According to HSE06, TiRbFrCl<sub>6</sub> (space group F-43m) has a cell volume per atom of 31.8 Å³ per atom. According to HSE06, InMnSn (space group P4/nmm) has a cell volume per atom of 23.5 Å³ per atom. Experiment gives unstrained CoSi2 (Fm-3m) a volume of 12.87 Å³/atom (diffraction). According to PET-OMAD-S (machine-learned potential), fluorite-type cobalt disilicide (-1% biaxial strain in the (001) plane) has a cell volume per atom of 12.4 Å³ per atom. At the rev-vdW-DF2 level, CuC2N3 (space group Cmcm) shows a cell volume per atom of 13.4 Å³ per atom. According to HSE03, TaMo5 (space group P2/m) has a cell volume per atom of 15.8 Å³ per atom. Experimentally, S (Fddd) has a volume of 25.32 Å³/atom (diffraction). At the r²SCAN+D3(BJ) level, sulfur (space group P3<sub>2</sub>21) shows a cell volume per atom of 24.0 Å³ per atom. At the r2SCAN level, GaAl<sub>3</sub>Au<sub>4</sub>Mg<sub>4</sub> (space group P-43m) shows a cell volume per atom of 19.8 Å³ per atom. According to LDA, Ag<sub>8</sub>Ca<sub>3</sub>Sr (space group Cm) has a cell volume per atom of 21.9 Å³ per atom. According to PBEsol, IrPd<sub>5</sub>Mo<sub>2</sub> (space group Amm2) has a cell volume per atom of 14.5 Å³ per atom. At the r2SCAN level, Hg<sub>4</sub>MgSTe<sub>4</sub> (space group I-4m2) (at 4.5 GPa) shows a cell volume per atom of 30.4 Å³ per atom. At the MACE-MPA-0 (machine-learned potential) level, Al<sub>6</sub>Os<sub>3</sub>Ti<sub>2</sub>Hf (space group Imm2) (remark: doubtful: it relaxed to a cell whose proportions differ from the given one's by over 8%) shows a cell volume per atom of 15.2 Å³ per atom. At the PBEsol level, Al3P2As (space group Pmm2) shows a cell volume per atom of 21.2 Å³ per atom. At the AM05 level, CuMo<sub>3</sub> (space group P2/m) shows a cell volume per atom of 14.5 Å³ per atom. According to PBEsol, In<sub>3</sub>P<sub>2</sub>As (space group Pmn2<sub>1</sub>) has a cell volume per atom of 26.3 Å³ per atom. At the LDA level, Ca<sub>2</sub>SeTe (space group P4/mmm) shows a cell volume per atom of 27.4 Å³ per atom. In the lab, Rh3Ta (Pm-3m) shows a volume of 14.38 Å³/atom (diffraction). At the PBEsol+SOC level, L12 Rh<sub>3</sub>Ta shows a cell volume per atom of 14.2 Å³ per atom. At the PBEsol level, TaNbVN3 (space group P-6) shows a cell volume per atom of 10.5 Å³ per atom. When unstrained Sb2O3 (Fd-3m) is measured, the volume is 17.34 Å³/atom (diffraction). At the LDA level, antimony trioxide (space group P2<sub>1</sub>/c) (-3.6% biaxial strain in the (010) plane) shows a cell volume per atom of 15.1 Å³ per atom. In the lab, LaAuO3 (Pbcm) shows a volume of 15.02 Å³/atom (diffraction). According to r2SCAN, LaAuO3 (space group R-3c) has a cell volume per atom of 13.9 Å³ per atom. At the vdW-DF3-opt2 level, BaZn2AlSi (space group Fmm2) shows a cell volume per atom of 21.2 Å³ per atom. According to r2SCAN, Mn<sub>4</sub>Mg<sub>4</sub>Si<sub>3</sub>Ge (space group I4mm) (remark: not the ground state) has a cell volume per atom of 15.9 Å³ per atom. At the r2SCAN level, SrAg2GaGe (space group I4mm) shows a cell volume per atom of 21.6 Å³ per atom. At the PET-OMat-S (machine-learned potential) level, SrBaBr<sub>2</sub>I<sub>2</sub> (space group Imma) shows a cell volume per atom of 38.1 Å³ per atom. According to PET-OMat-S (machine-learned potential), InAg<sub>2</sub> (space group Fd-3m) has a cell volume per atom of 20.7 Å³ per atom.